Computed values

TiVRuC [P-3m1] by DFT-PBEsol (remark: without LO-TO splitting) → top optical phonon 678 cm-1
trigonal Zr2SSeTe2 [P3m1], +1.6% [11-20] uniaxial strain by rVV10 → volume 27.9 Å³/atom
Mg2SiO4 [P-3m1], +3% biaxial strain in the (0001) plane, other dimensions held by DD-RSH-CAM → calculated smallest direct gap 8.752 eV; vs measured: unstrained Mg2SiO4 (forsterite, Pnma): band gap = 8.7 eV (300 K, normal-incidence specular reflectance)
rhombohedral Cd4SSeTe2 [R3m] by MACE-MPA-0 (machine-learned potential) → volume 32.5 Å³/atom
monoclinic ZrTi3Si4 [Cm] by DFT-r2SCAN → mean distance from Zr to its 7 nearest neighbours 2.691 Å, mean distance from Ti to its 7 nearest neighbours 2.667 Å
cubic BaSrCaMoO6 [F-43m] by DFT-PBEsol → energy of formation -2.74 eV/atom
monoclinic In2GaAlP3Sb [Cm], under biaxial strain of -2% in the (001) plane by DFT-r2SCAN (remark: without LO-TO splitting) → top optical phonon 397 cm-1
orthorhombic Lu2Zn2Al4SiGe [Amm2] by PET-OMat-S (machine-learned potential) → shear modulus (Hill average) 11.93 GPa, Young's modulus (Hill average) 34.06 GPa, Poisson's ratio (Hill average) 0.427, longitudinal speed of sound in a polycrystal 3.860 km/s, transverse speed of sound in a polycrystal 1.375 km/s, elastic Debye temperature 177.0 K
tetragonal LaRh2B2O [I4/mmm], strained +3% in shear between [110] and [001] by vdW-DF3-opt1 → density of states within about 0.2 eV of the Fermi level 0.353 states/eV per atom, energy relative to the unstrained cell 3.277 meV/atom, shear stress 2.785 GPa
rhombohedral Ca2MgN6C6O6 [R-3] by DFT-HSE06 (remark: without LO-TO splitting) → top optical phonon 1614 cm-1
tetragonal SrMgZnSi2 [I-4m2], cell parameters taken from SrAgZnSi2 by DFT-PBEsol → phonon-limited resistivity at 300 K 32.6 μΩ cm
RbNaMg2As2 [P4mm] by vdW-DF2 → volume 28.5 Å³/atom
rhombohedral ZnSnF6 (zinc hexafluorostannate) [R-3] by DFT-r2SCAN (remark: without LO-TO splitting) → top optical phonon 617 cm-1
monoclinic SnGeSe4 [C2], -1% [100] uniaxial strain by r2SCANh → calculated band gap 2.45 eV
GaSb (gallium antimonide), under biaxial strain of +1.6% in the (111) plane by DFT-r2SCAN → lattice constant a 6.183 Å, density 5.382 g/cm³, mean distance to the nearest neighbour 2.658 Å, shortest distance from Sb to its first shell of neighbours 2.658 Å, longest distance from Sb to its first shell of neighbours 2.684 Å, strain normal to the (111) plane -0.696 %; vs measured: unstrained GaSb (F-43m): density = 5.619 g/cm³ (single crystal, 293 K); unstrained GaSb (zincblende, F-43m): a = 6.096 Å (298 K)
rhombohedral V3Mo3Ni2 [R32] by DFT-PBEsol (remark: without LO-TO splitting) → top optical phonon 314 cm-1
δ-Pd2Al3 by SG4 → density of states within about 0.2 eV of the Fermi level 0.236 states/eV per atom
BS [Fmm2] by DD-RSH-CAM → calculated band gap 3.39 eV; vs measured: BS (rhombohedral (r-BS), R-3m): optical gap = 3.1 eV (powder, absorption onset at 400 nm, p-type, UV-vis absorption)
monoclinic Mg2Sc2MoWO8 [C2/m], +1.5% [010] uniaxial strain by DFT-HSE06 (remark: not the ground state) → lattice constant a 10.53 Å, lattice constant b 6.408 Å, lattice constant c 5.824 Å, density 5.526 g/cm³, mean distance to the nearest neighbour 2.016 Å, shortest distance from O to its first shell of neighbours 1.960 Å
tetragonal ZnPt2Ga [I4/mmm] by DFT-r2SCAN → volume 14.4 Å³/atom
tetragonal BaAg2GaS4 [I-42m] by MACE-MPA-0 (machine-learned potential) → shear modulus (Hill average) 20.16 GPa, Young's modulus (Hill average) 53.07 GPa, elastic constant C11 86.52 GPa, elastic constant C12 57.58 GPa, elastic constant C13 29.79 GPa, elastic constant C33 53.39 GPa
RbAgTe [P4/nmm] by TPSSh → calculated smallest direct gap 1.533 eV
cubic TiMnRhGe [F-43m] by HSEsol → calculated smallest direct gap 1.460 eV, hole mass (harmonic mean over directions) 0.345 m_e, shear modulus (Hill average) 142.8 GPa, Young's modulus (Hill average) 358.6 GPa, elastic constant C11 423.7 GPa, elastic constant C12 154.7 GPa
cubic HfAl3 (hafnium trialuminide) [Pm-3m], P = 12 GPa by DFT-r2SCAN (remark: without LO-TO splitting) → top optical phonon 378 cm-1
hexagonal CsScS2 [P6_3/mmc], -4.5% [1-100] uniaxial strain by MACE-MPA-0+D3(BJ) (machine-learned potential) → lowest optical phonon at the zone centre (negative if imaginary) 51.50 cm⁻¹
Li7TaO6 [R3] by QSGW → calculated smallest direct gap 8.403 eV
tetragonal CuAuZnGeSe4 [I-4] by DFT-r2SCAN → lowest optical phonon at the zone centre (negative if imaginary) 14.47 cm⁻¹
tetragonal NbRh [P4/mmm], under biaxial strain of +0.8% in the (100) plane by DFT-PBEsol → volume 15.5 Å³/atom; vs measured: unstrained NbRh (P4/mmm): volume = 15.38 Å³/atom (diffraction)
orthorhombic HfPt5 [Cmmm] by DFT-PBEsol → lowest optical phonon at the zone centre (negative if imaginary) 96.17 cm⁻¹
Fe2CrCSn [P4/mmm] by DFT-r2SCAN → net moment 1.30 μB/atom
rhombohedral LiAgPb2I6 [R3], P = 4 GPa by DFT-r2SCAN → change in volume -12.87 %
rhombohedral Pd2Zn3 [R-3m] by WC → density of states within about 0.2 eV of the Fermi level 0.203 states/eV per atom